Computed values

Task: estimate the DFT (PBEsol) result for Ge3Si3N8 in #5.
Answer: B0 228 GPa

Task: estimate the BLYP result for CaFe2ZrO6 in R32 (on the lattice of CaAl2ZrO6).
Answer: density of states N(E) averaged over approximately EF ± 0.2 eV 0.534 states/eV per atom, spin polarization near EF -50.76 % and maximum local spin moment 2.272 Bohr magnetons

Q: What does PET-MAD-S 1.6 (machine-learned potential) give for Ti3Ta2NbC6 in #156?
A: The B0 is 247 GPa.

Task: estimate the DFT (PBEsol) result for ZrTaC2 in #123.
Answer: density of states N(E) averaged over approximately EF ± 0.2 eV 0.286 states/eV per atom and mean magnitude of the group velocity on the Fermi surface 7.497 10⁵ m/s

Q: What does BLYP give for IrPdNi2Si4 in Pm?
A: The enthalpy of formation is -0.37 eV per atom.

Task: estimate the DFT-LDA result for ScInN2 in #12.
Answer: V/N 11.7 Å³/atom

Task: estimate the DFT (PBE) result for La2CoAlO6 in #123.
Answer: a 5.396 Å, c-axis length 3.823 Å, ρ_calc 6.858 g cm⁻³, mean nearest-neighbour distance 2.063 Å, min. Al–1NN distance 1.900 Å and maximum distance from Al to its first-shell neighbors 1.912 Å

Task: estimate the PBE+U result for Ni3ZnMn4O12 in #148.
Answer: net magnetization 0.30 μB/atom

Q: What does PET-OMat-S (machine-learned potential) give for GaAlS3 in #9 ((001) in-plane biaxial strain of +0.75%)?
A: The V/N is 23.1 Å³/atom.

Task: estimate the non-SCC DFTB (tight binding) result for B1 SiC.
Answer: energy relative to the R3m phase 896.5 meV atom⁻¹

Task: estimate the DFT (PBEsol) result for SiO2 in Ima2 (+2% biaxial strain in the (001) plane).
Answer: maximum distance from O to its first-shell neighbors 1.632 Å and strain perpendicular to the (001) plane 0.690 %

Task: estimate the DFT (PBEsol) result for Y2Zr2O7 in Fd-3m (-2.4% biaxial strain in the (001) plane, other dimensions held).
Answer: calculated VBM–CBM gap 2.55 eV

Task: estimate the DFT (PBEsol) result for Ba3HfTi2O9 in #65.
Answer: V/N 13.1 Å³/atom

Q: What does PET-MAD-S 1.6 (machine-learned potential) give for KCaCO3F in #187?
A: The V/N is 14.2 Å³/atom.
As measured, KCaCO3F (P-6m2) has a volume of 14.34 Å³/atom (295 K, diffraction).

Task: estimate the r2SCAN meta-GGA result for WPt6Al6 in #8 ((001) in-plane biaxial strain of -2%).
Answer: density of states N(E) averaged over approximately EF ± 0.4 eV 0.389 states/eV per atom

Task: estimate the DFT (PBE) result for SrBaTi2O6 in #123.
Answer: ρ_calc 5.462 g cm⁻³, mean nearest-neighbour distance 2.146 Å, a 3.987 Å, c-axis length 7.970 Å and mean Ti-site bond distance (CN = 6) 1.993 Å

Task: estimate the SevenNet-0 (machine-learned potential) result for BaMn2As2 in #139 ((110) in-plane biaxial strain of +1%).
Answer: V/N 21.3 Å³/atom

Q: What does DFT (PBE) give for cubic BaPbO3?
A: The ρ_calc is 7.955 g cm⁻³, the mean nearest-neighbour distance is 2.352 Å, the a is 4.343 Å and the mean Pb-site bond distance (CN = 6) is 2.172 Å.
When it is measured, the density is 8.3 g/cm³ (perovskite) and a = 4.273 Å (cubic perovskite).

Q: What does PET-OMat-S (machine-learned potential) give for KAgVF6 in #216?
A: The V/N is 17.9 Å³/atom.

Task: estimate the HSE06@PBE result for an atomically thin sheet of BiSb3Se3Te3 (biaxially strained in plane by +2.4%) (remark: doubtful).
Answer: ionisation energy 5.29 eV

Q: What does DFT (PBEsol) give for zinc-blende GaN?
A: The Poisson's ratio (Voigt–Reuss–Hill average) is 0.264, the hardness (Vickers, empirical estimate) is 15.96 GPa, the longitudinal acoustic velocity (polycrystalline average) is 7.340 km s⁻¹, the transverse acoustic velocity vT in polycrystalline form is 4.159 km s⁻¹ and the θD from elastic constants is 612.2 K.
When it is measured, the Knoop hardness is 1830 kgf/mm² (zincblende). When GaN (P63mc) is measured, the Poisson's ratio is 0.183 (298 K), the longitudinal speed of sound is 7.799 km/s (single crystal, average of measured single-crystal elastic constants), the transverse speed of sound is 4.44 km/s (from the single-crystal elastic constants) and the Debye temperature is 608 K.

Task: estimate the DFT (PBE) result for HfTi3O8 in P-4m2.
Answer: a 3.859 Å, c-axis length 9.926 Å, ρ_calc 5.057 g cm⁻³ and mean nearest-neighbour distance 1.980 Å

Q: What does DFT (PBE) give for CrC in Fm-3m?
A: The density of states N(E) averaged over approximately EF ± 0.2 eV is 0.976 states/eV per atom, the mean magnitude of the group velocity on the Fermi surface is 2.525 10⁵ m/s, the spin polarization near EF is 53.49 %, the Hill shear modulus is 111.5 GPa, the modulus of elasticity (Hill average) is 289.7 GPa and the single-crystal elastic constant C11 is 476.3 GPa.

Q: What does DFT (PBEsol) give for ScGa2AlO6 in #146 (-2.25% biaxial (0001) strain at constant perpendicular cell length)?
A: The min. optical phonon freq. at Γ (imag. as negative) is 184.2 cm⁻¹, the mean electronic dielectric constant ε∞ is 4.147, the static refractive index n(0) averaged over directions is 2.036 and the refractive index difference ne − no is -0.044.

Task: estimate the r2SCAN meta-GGA result for cubic AlSb (in the unit cell of GaSb).
Answer: Poisson's ratio (Voigt–Reuss–Hill average) 0.275, longitudinal acoustic velocity (polycrystalline average) 4.953 km s⁻¹, transverse acoustic velocity vT in polycrystalline form 2.760 km s⁻¹ and θD from elastic constants 298.3 K
As measured, unstrained AlSb (F-43m) has a longitudinal speed of sound of 4.85 km/s (298 K) and a transverse speed of sound of 2.84 km/s. As measured, unstrained AlSb (zincblende, F-43m) has a Poisson's ratio of 0.33 and a Debye temperature of 292 K (300 K).

Q: What does r2SCAN meta-GGA give for MgZn5O6 in #156 (+1% uniaxial strain parallel to [1-100])?
A: The a is 3.268 Å, the c-axis length is 15.55 Å, the ρ_calc is 5.199 g cm⁻³, the mean nearest-neighbour distance is 1.975 Å, the min. O–1NN distance is 1.963 Å and the maximum distance from O to its first-shell neighbors is 1.989 Å.

Task: estimate the DFT (PBE) result for Pb8S2Se3Te3 in #25 (+2% uniaxial strain parallel to [001]).
Answer: a 4.439 Å, b-axis lattice constant 8.877 Å, c-axis length 13.18 Å, ρ_calc 7.487 g cm⁻³, mean nearest-neighbour distance 2.966 Å and min. Te–1NN distance 3.092 Å

Q: What does optB88-vdW give for Mo3ReS8 in #25 (+0.5% uniaxial strain parallel to [010])?
A: The density of states N(E) averaged over approximately EF ± 0.4 eV is 0.242 states/eV per atom.

Q: What does GFN1-xTB (tight binding) give for a sheet of WSSe (+3% uniaxial strain in its plane, at right angles to a shortest lattice vector, other dimensions held) (remark: doubtful)?
A: The harmonic average of the effective mass of holes over crystal directions is 0.733 m_e.

Task: estimate the DFT (PBE) result for delta-NbNi3 ((001) in-plane biaxial strain of +0.75%).
Answer: density of states N(E) averaged over approximately EF ± 0.2 eV 0.655 states/eV per atom

Task: estimate the r2SCAN meta-GGA result for Nb2S5 in #139 (at p = 2 GPa).
Answer: V/N 33.0 Å³/atom

Q: What does DFT-LDA give for In3N2Sb in I-4m2?
A: The density of states N(E) averaged over approximately EF ± 0.2 eV is 0.282 states/eV per atom.